Calculated properties

compound  symmetry  experiment  functional  result
CoMnPN3  #4  -  HSE06 hybrid DFT  theoretical smallest direct gap 3.09 eV
dibarium titanate (Ba2TiO4)  #12  -  GGA-PBE  theoretical smallest direct gap 4.00 eV
LiLaB2O5  #20  -  HSE06 hybrid DFT  theoretical smallest direct gap 7.08 eV
NaLuHf2O6  R3  -  r²SCAN+rVV10  theoretical smallest direct gap 5.50 eV
Si2O3(SO4)  #8  -  r²SCAN0  theoretical smallest direct gap 9.00 eV; theoretical density 2.30 g/cm³; energy above the convex hull of competing phases 20 meV atom⁻¹
Ra2LaPaO6 (radium lanthanum protactinium oxide)  #12  -  HSE06 hybrid DFT  theoretical smallest direct gap 5.20 eV
Cs2Tl2V3F13 (cesium thallium vanadium fluoride)  #123  -  r²SCAN+U  theoretical smallest direct gap 1.73 eV
CeUO4 (cerium uranium oxide)  #166  -  r²SCAN+U  theoretical smallest direct gap 0.29 eV
MoSCl  #216  -  HSEsol  theoretical smallest direct gap 1.82 eV; theoretical density 4.91 g/cm³; energy above the convex hull of competing phases 4 meV atom⁻¹
(Se2S6)(I2)  #8  -  r²SCAN+rVV10  theoretical smallest direct gap 2.10 eV
Co4Fe3S8 (cobalt iron sulfide)  #16  -  r2SCAN meta-GGA  theoretical smallest direct gap 0.48 eV
AgCuB2S4  #82  -  HSEsol  theoretical smallest direct gap 2.93 eV; theoretical density 4.51 g/cm³
SrLa2Se4 (strontium lanthanum selenide)  #10  -  HSEsol  theoretical smallest direct gap 2.15 eV; theoretical density 4.90 g/cm³
Rb3SbAs6  R3  -  HSE06 hybrid DFT  theoretical smallest direct gap 1.98 eV
BiCoF6 (bismuth cobalt fluoride)  #2  -  HSE06 hybrid DFT  theoretical smallest direct gap 3.39 eV; theoretical density 4.71 g/cm³
orthorhombic perovskite silver metaniobate  #57  band gap 2.8 eV (polycrystal, UV-vis absorption); AgNbO3 (perovskite type): density 6.782 g/cm³ (X-ray cell volume)  r²SCANh  theoretical smallest direct gap 3.01 eV; theoretical density 6.79 g/cm³; energy above the convex hull of competing phases 10 meV atom⁻¹
HgZn3S4 (mercury zinc sulfide)  #121  -  HSE06 hybrid DFT  theoretical smallest direct gap 2.38 eV
Ba2IBrF2  #99  -  r2SCAN meta-GGA  theoretical smallest direct gap 4.90 eV
Li2MnOS  Pmma  -  HSE06 hybrid DFT  theoretical smallest direct gap 2.96 eV
Tl2PtF6  P-3m1  -  HSE06 hybrid DFT  theoretical smallest direct gap 4.38 eV; theoretical density 7.52 g/cm³; energy above the convex hull of competing phases -95 meV atom⁻¹
SiF4  P42/nmc  -  r²SCAN+rVV10  theoretical smallest direct gap 8.68 eV
Li13Cr5O18 (lithium chromium oxide)  #70  -  r²SCAN+U+rVV10  theoretical smallest direct gap 0.54 eV
Tl2PtBrCl3  #38  -  HSE06 hybrid DFT  theoretical smallest direct gap 3.05 eV
AgBiO2 (silver bismuth oxide)  #15  -  HSE06 hybrid DFT  theoretical smallest direct gap 2.65 eV